DFT results

Task: estimate the r²SCAN+rVV10 result for Ag1 In6 Rh5 (Pmmm).
Answer: net moment 0.0 μB per atom

Q: What does r²SCAN+rVV10 give for P4 Si2 W1 (P6$_{3}$/mmc)?
A: The density is 4.63 g/cm³, the energy above competing phases is -18 meV/atom and the cohesive energy is 4.90 eV/atom.

Task: estimate the DFT (r2SCAN) result for a H interstitial defect ($\mathrm{H_{i}}$) in Ni1 Pt1 Si2 (Pmn2$_{1}$).
Answer: binding energy of one added H atom -1.11 eV, volume that one added H atom takes up 3.9 Å³ and change of the cell's net moment with one H atom added 0.00 μB

Task: estimate the an estimate of Ce³⁺'s light (r²SCAN+U ΔSCF and a learned potential's force constants) result for La1 Lu1 O3 (Pnma).
Answer: estimated Stokes shift of Ce³⁺ 0.31 eV and estimated width of each of Ce³⁺'s two emission bands at 300 K 219 meV

Task: estimate the r²SCAN+rVV10 result for the (010) surface of Li3SbSe4 (Pna21).
Answer: surface energy 0.4 J/m²

Q: What does DFT (r2SCAN) give for the (10-10) surface of KGd2H2S2 (P63/mmc)?
A: The surface energy is 0.6 J/m².

Q: What does DFT (r2SCAN) give for Ag23Hg(AsO4)7(SO4) (C2)?
A: The energy of formation is -0.8 eV per atom.

Task: estimate the DFT (r2SCAN) result for the (100) Mg23 Sc4 surface (F-43m).
Answer: surface energy 0.8 J/m²

Q: What does DFT (r2SCAN) give for Ta2O5 (P2/m)?
A: The bulk modulus is 190 GPa.

Q: What does the study of doping limits (r²SCAN+rVV10, against HSE06's band edges) give for Ca3 Mg1 Se4 (Pm-3m)?
A: The n-type doping limit below the conduction-band bottom is -0.28 eV.

Task: estimate the r²SCAN+rVV10 result for Al1 In1 N2 (Pna2$_{1}$).
Answer: shear modulus 89 GPa and Young's modulus 228 GPa

Q: What does DFT (r2SCAN) give for Ca3Ga3Ge2SbO14 (P321)?
A: The net moment is 0.0 μB per atom.

Task: estimate the r²SCAN+rVV10 result for Cs1 Cu1 Hg2 Si2 Te6 (P-1).
Answer: density 5.57 g/cm³ and cohesive energy 2.89 eV/atom

Q: What does r²SCAN+rVV10 give for Cl9 In7 (Pa-3)?
A: The volume is 27 Å³ per atom.

Task: estimate the r²SCAN+rVV10 result for Ba3 Cs1 Ir1 O13 Rb1 Ta3 (Cmcm).
Answer: energy of formation -2.9 eV per atom

Q: What does r²SCAN+rVV10 give for CdZn2BeS4 (I-42m)?
A: The density is 4.13 g/cm³, the energy above competing phases is 16 meV/atom and the cohesive energy is 3.58 eV/atom.